DFT results

FeBi₂RuO₆ in C2/m by PET-OMat-S (machine-learned potential) → volume 12.9 Å³/atom
Si₄Ge₃C in Pm by PET-OMAD-S (machine-learned potential) → volume 18.1 Å³/atom
GeSi₅C₆ in P3m1, (0001)-plane biaxial strain: -3% by GFN1-xTB (tight binding) → volume 10.9 Å³/atom
Rb6BiAs in P4/mmm, at 1.5 GPa by PBE+D3(BJ) → volume 36.9 Å³/atom
GaInSb₂ in P3m1, (0001)-plane biaxial strain: +2% by rSCAN → volume 33.2 Å³/atom
TiO₂ (titanium(IV) oxide) in P3₂21, (0001)-plane biaxial strain: +1.6% by Buckingham (force field) → volume 21.5 Å³/atom; vs expt.: unstrained TiO2 (P42/mnm): volume 10.41 Å³/atom (diffraction)
ZrTa2C3 in P-3m1 by r2SCAN+SOC → volume 11.7 Å³/atom
Ga₄Pt₄YLa in P4mm by r²SCAN → volume 18.9 Å³/atom
indium(II) telluride-I, -0.75% uniaxial deformation along [110] by PBE → volume 33.1 Å³/atom; vs expt.: unstrained InTe (Fm-3m): volume 29.22 Å³/atom (diffraction)
ZnTi₄GeC₂ in P6̄m2, (101̄0)-plane biaxial strain: +1% by PET-MAD-S 1.6 (machine-learned potential) → volume 13.6 Å³/atom
L21 GaMnCo₂, +1.5% uniaxial deformation along [110] by SevenNet-l3i5 (machine-learned potential) → volume 11.7 Å³/atom
NaNiZrF7 in Cmcm by PBE+U → volume 14.2 Å³/atom
PbSi₅N₈ in I4̄ by PET-OMat-S (machine-learned potential) → volume 10.9 Å³/atom
Zr₂Hf₂Se₅Te₃ in Pm by PBE+D3(BJ) → volume 26.0 Å³/atom
NbVSi2 in Cmmm by PBE → volume 14.5 Å³/atom
bismoclite (bismuthyl chloride) in P4/nmm by vdW-DF-cx (remark: doubtful: it relaxed to a cell whose proportions differ from the given one's by over 8%) → volume 18.7 Å³/atom; vs expt.: volume 18.52 Å³/atom (diffraction)